DFT results

Fe$_{3}$PtNi$_{3}$ (space group R3m, no. 160) ((0001)-plane biaxial strain: +2.4%) was studied in PBE, where its V/N equals 12.6 Å³/atom.
Within PBEsol, ordered Ga$_{1.5}$Al$_{0.5}$O$_{3}$ (space group R3, no. 146) (under uniaxial strain of +0.75% in the [0001] direction) is found to have a static dielectric constant of 13.9.
InAl$_{2}$Sb$_{3}$ (space group P3m1, no. 156) (under uniaxial strain of +1.5% in the [1$\bar{1}$00] direction) was studied in PET-OMAD-S (machine-learned potential), where its E$_{strain}$ equals 1.482 meV atom⁻¹ and its uniaxial tensile stress (negative in compression) equals 0.994 GPa.
LiAlNb$_{2}$O$_{6}$ (space group Pmm2, no. 25) was studied in MACE-MPA-0 (machine-learned potential), where its lowest zone-centre optic mode frequency (negative when imaginary) equals -145.3 1/cm.
Within r2SCAN+D4, cubic LaAlO$_{3}$ ((001)-plane biaxial strain: -0.8%) is found to have a V/N of 10.6 Å³/atom. In the lab, unstrained LaAlO3 (Pm-3m) shows a volume of 11.08 Å³/atom (diffraction).
Within GLLB-SC, cubic BaZrO3 (space group Pm-3m) (+2.4% uniaxial strain along [111]) is found to have an electron effective mass m* of 0.58 m_0.
Within PBEsol, In$_{2}$VPO$_{8}$ (space group Amm2, no. 38) is found to have an electron effective mass m* of 0.52 m_0.
TaWMo$_{2}$As$_{4}$ (space group Pmm2, no. 25) was studied in r2SCAN+rVV10 (remark: doubtful: it includes the strain energy of another functional's geometry), where its formation energy per atom equals -0.26 eV atom⁻¹.
Within PBEsol, CdHgZn2S4 (space group P3m1) (+3% biaxial strain in the (0001) plane) is found to have an electron effective mass m* of 0.10 m_0.
NbMoS$_{2}$Se$_{2}$ (space group P$\bar{6}$m2, no. 187) ((0001)-plane biaxial strain: +3%) was studied in GFN1-xTB (tight binding) (remark: doubtful: it relaxed to a cell whose proportions differ from the given one's by over 8%), where its density of states within about 0.2 eV of the Fermi energy equals 0.871 states/eV per atom, its E$_{strain}$ equals 14.71 meV atom⁻¹ and its average of the two in-plane principal stresses (tension taken as positive) equals 4.136 GPa.
Within LDA, GeWO$_{5}$ (space group Pmma, no. 51) is found to have a V/N of 10.7 Å³/atom.
Within PBEsol, Li$_{6}$NBr$_{3}$ (space group Fm$\bar{3}$m, no. 225) (pressure: 12 GPa) is found to have a V/N of 13.6 Å³/atom. As measured, Li6NBr3 (Fm-3m) at ambient pressure has a volume of 17.59 Å³/atom (diffraction).
BaPbO3 (space group Imma) (-1% uniaxial strain along [100]) was studied in GLLB-SC (remark: doubtful: the differences between the cells may be largely numerical noise or rounding), where its electron effective mass m* equals 0.40 m_0.
SrMgOS (space group R3m, no. 160) (pressure: 16 GPa) was studied in PBE, where its V/N equals 15.3 Å³/atom.
SnGeCO (space group P3m1, no. 156) was studied in PBE (remark: doubtful), where its density of states within about 0.2 eV of the Fermi energy equals 0.081 states/eV per atom.
CuBiSCl$_{2}$ (space group Cmcm, no. 63) (under uniaxial strain of +2% in the [100] direction) was studied in LDA, where its V/N equals 20.4 Å³/atom. Measurements on unstrained CuBiSCl2 (Cmcm) find a volume of 21.81 Å³/atom (diffraction).
Within r²SCAN, beta-Sn$_{3}$N$_{4}$ (relaxed from P63) is found to have a calculated density of 5.859 g/cm^3, a mean distance to the closest neighbouring atom of 2.032 angstrom, an a-axis lattice constant of 8.856 angstrom, a length of lattice vector c of 3.440 angstrom and a shortest interatomic distance involving Sn of 2.028 angstrom. As measured, Sn3N4 (γ, spinel, Fd-3m) has a density of 7.42 g/cm³.
Within PET-MAD-S 1.6 (machine-learned potential), WMo$_{2}$N$_{3}$ (space group P$\bar{6}$m2, no. 187) (remark: without LO-TO splitting) is found to have a highest Γ-point phonon frequency of 606 1/cm.
CoAg (space group P$\bar{6}$m2, no. 187) was studied in PBEsol, where its magnetic moment equals 0.87 Bohr magnetons per atom.
La$_{2}$PbS$_{4}$ (space group I$\bar{4}$2d, no. 122) was studied in PBE, where its a-axis lattice constant equals 8.831 angstrom, its length of lattice vector c equals 8.778 angstrom, its calculated density equals 5.951 g/cm^3, its mean distance to the closest neighbouring atom equals 2.923 angstrom, its shortest Pb–neighbor distance in the first coordination shell equals 3.003 angstrom and its d$_{max}$ from Pb to its first coordination shell equals 3.180 angstrom.
Within PET-OMAD-S (machine-learned potential), Ba$_{2}$CaReS$_{6}$ (space group I4/m, no. 87) is found to have a stiffness matrix element C11 of 74.41 GPa, a stiffness matrix element C12 of 44.52 GPa, a stiffness matrix element C13 of 51.88 GPa, a stiffness matrix element C33 of 88.93 GPa and a stiffness matrix element C44 of 0.18 GPa.
ScY$_{2}$AlO$_{6}$ (space group P$\bar{6}$m2, no. 187) was studied in r²SCAN, where its electron effective mass m* equals 0.88 m_0.
Within AM05+U, CuO (space group P4$_{2}$/mmc, no. 131) is found to have a V/N of 10.4 Å³/atom. In the lab, CuO (C2/c) shows a volume of 10.11 Å³/atom (diffraction).
Within HSE06@PBE, Al$_{2}$B$_{3}$N$_{3}$P$_{2}$ (space group Cm, no. 8) (pressure: 5 GPa) is found to have a calculated minimum direct band gap of 2.349 eV.
In$_{2}$AlP$_{2}$As (space group P3m1, no. 156) was studied in r²SCAN, where its bulk modulus K equals 70 GPa.
ordered Sn$_{0.25}$Ge$_{0.75}$Se (space group Cm, no. 8) was studied in PBE, where its V/N equals 25.2 Å³/atom.
Within PBE, wurtzite ZnS is found to have a bulk modulus K of 70 GPa. Measurements on ZnS (P63mc) find a bulk modulus of 76.4 GPa (single crystal).
Pb$_{2}$CGe (space group P3m1, no. 156) was studied in SCAN, where its formation energy per atom equals 1.00 eV atom⁻¹.
wurtzite GaP (space group P63mc) (+2.4% uniaxial strain along [11-20], other dimensions held) was studied in LDA, where its calculated E$_{gap}$ equals 1.00 eV. In experiments on GaP (P63mc), the band gap is 2.19 eV (nanostructure, film, 10 K, photoluminescence excitation).
Within PBEsol, Ag$_{2}$LiCl$_{2}$Br (space group P3m1, no. 156) ((0001)-plane biaxial strain: +3%) is found to have an out-of-plane strain ε$_{⊥}$ for the (0001) orientation of -3.984 %.
TiO$_{2}$ (space group P3$_{2}$21, no. 154) was studied in PBEsol, where its V/N equals 19.6 Å³/atom. Experimentally, TiO2 (P42/mnm) has a volume of 10.38 Å³/atom (diffraction).
Within PBEsol, mixed-valence perovskite CsAuCl$_{3}$ (under uniaxial strain of +1.6% in the [001] direction) is found to have a calculated E$_{gap}$ of 0.58 eV.